Calculated properties

## barium lithium gold arsenide (Ba₂LiAuAs₂) in P6̄m2, #187, (101̄0)-plane biaxial strain: +2%, cell clamped out of plane
HISS+SOC results
energy relative to the unstrained cell: 7.518 meV/atom
mean in-plane stress, positive in tension: 2.111 GPa

## ordered GeTe₀.₅Se₀.₅ in Pm, #6
PBEsol results
remark: doubtful: differences from other cells or methods may come from unequal k-meshes, smearings or other settings
mean linear thermal expansion coefficient at 300 K: 14.03 10⁻⁶/K
mean Grüneisen parameter at 300 K: 1.095

## ordered Ga₀.₂₅Al₀.₇₅P₀.₂₅As₀.₇₅ in Cm, #8
r2SCAN results
lattice constant a: 13.19 Å
lattice constant b: 3.978 Å
lattice constant c: 6.887 Å
density: 3.794 g/cm³
mean distance to the nearest neighbour: 2.415 Å
β of the conventional cell: 100.1 °

## ZrIr2Cu in P4/mmm
PBEsol results
resistivity at 300 K: 20 μΩ cm

## scandium zirconium carbide (ScZr₃C) in Pm3̄m, #221
PBEsol results
Drude plasma energy (mean over directions): 3.610 eV
resistivity times mean free path, ρλ (mean over directions): 12.31 10⁻¹⁶ Ω m²
Poisson's ratio (Hill average): 0.278
longitudinal speed of sound in a polycrystal: 6.092 km/s
transverse speed of sound in a polycrystal: 3.380 km/s
elastic Debye temperature: 417.9 K

## SrSn intermetallic in Cmcm, #63
HSE06 results
density of states within about 0.2 eV of the Fermi level: 0.323 states/eV per atom
mean Fermi velocity: 4.087 10⁵ m/s

## TiNi3Pt in Cm
PBEsol results
bulk modulus: 225 GPa

## potassium selenide (KSe₈) in I4/mmm, #139
AM05 results
volume: 36 Å³ per atom

## SrInAs in P3m1
PBEsol results
elastic constant C13: 27.39 GPa
elastic constant C33: 48.02 GPa
elastic constant C44: 27.72 GPa
Poisson's ratio (Hill average): 0.263
longitudinal speed of sound in a polycrystal: 3.599 km/s
transverse speed of sound in a polycrystal: 2.042 km/s

## PdAuSn intermetallic in I4mm, #107
HSE06 results
calculated band gap: 0.0 eV

## barium gold nitride (Ba₂AuN) in R3̄m, #166
LAK results
remark: doubtful: it includes the strain energy of another functional's geometry
energy of formation: -0.8 eV per atom

## N3Cl in Cmc21, at 2 GPa
r2SCAN results
calculated band gap: 2.5 eV

## ordered In₀.₇₅Al₀.₂₅N in P4̄3m, #215, +2% (001) biaxial strain
r2SCAN results
volume: 14 Å³ per atom

## Ba₂SrY intermetallic in Pmmm, #47
PBEsol results
density of states within about 0.2 eV of the Fermi level: 1.128 states/eV per atom
mean Fermi velocity: 2.626 10⁵ m/s
shear modulus (Hill average): 10.23 GPa
Young's modulus (Hill average): 25.14 GPa
Drude plasma energy (mean over directions): 2.470 eV
resistivity times mean free path, ρλ (mean over directions): 29.31 10⁻¹⁶ Ω m²

## GdCo2IrPt2 in Imma
r2SCAN results
density of states within about 0.4 eV of the Fermi level: 0.806 states/eV per atom
spin polarisation near the Fermi level: -39.05 %
largest spin moment on one atom: 6.970 μB

## scandium aluminum germanide (Sc₂Al₃Ge) in R3̄m, #166
MACE-MPA-0 (machine-learned potential) results
shear modulus (Hill average): 58.74 GPa
Young's modulus (Hill average): 146.2 GPa
elastic constant C11: 173.4 GPa
elastic constant C12: 58.32 GPa
elastic constant C13: 58.13 GPa
elastic constant C33: 162.6 GPa

## AgLaPbSeTe₂ in Cmcm, #63
DSH+SOC results
calculated smallest direct gap: 1.443 eV

## AuLiO₂Te₂Y₂ in P4̄m2, #115, uniaxial [100] strain of +1.6%
HSE06 results
calculated band gap: 1.4 eV

## Co₅Al₃ intermetallic in Im3̄m, #229
MACE-MPA-0 (machine-learned potential) results
remark: without LO-TO splitting
top optical phonon: 373 cm⁻¹

## barium zinc lead sulfide (BaZn₂Pb₃S₆) in C2/m, #12
r2SCAN+SOC results
energy of formation: -0.8 eV per atom

## Lu2SiS in R-3m, on the lattice of Sc2SiS
r2SCAN results
mean distance to the nearest neighbour: 2.677 Å
mean distance from the Lu site to its 6 nearest neighbours: 2.678 Å

## yttrium palladium arsenide (YPd₂As₂) in P3̄m1, #164
WC results
density of states within about 0.2 eV of the Fermi level: 0.613 states/eV per atom

## zinc selenide, 0.5 GPa
LDA results
remark: without LO-TO splitting
top optical phonon: 222 cm⁻¹
experiment: ZnSe (zinc blende, F-43m) at ambient pressure: highest zone-centre phonon 205 cm⁻¹ (powder, 300 K, Raman scattering)

## ordered Ba₁.₅Sr₀.₅GeS₄ in Pm, #6
PET-OMat-S (machine-learned potential) results
energy of formation: -1.5 eV per atom